{"compound": "In3Al2Sb3As2", "space_group": "R3m", "system": "at 1.5 GPa", "method": "HISS", "average volume per atom [Å³ per atom]": 28.8}
{"compound": "NaLiTe", "space_group": "P42/mmc", "method": "SCAN+rVV10", "average volume per atom [Å³ per atom]": 27.7, "experiment": "NaLiTe (Pnma): volume 25.07 Å³/atom (diffraction)"}
{"compound": "GaAl5P5As", "space_group": "Cm", "method": "SCAN+rVV10", "average volume per atom [Å³ per atom]": 20.7}
{"compound": "LaH2I", "space_group": "R-3m", "method": "r2SCAN+D3(BJ)", "average volume per atom [Å³ per atom]": 20.8}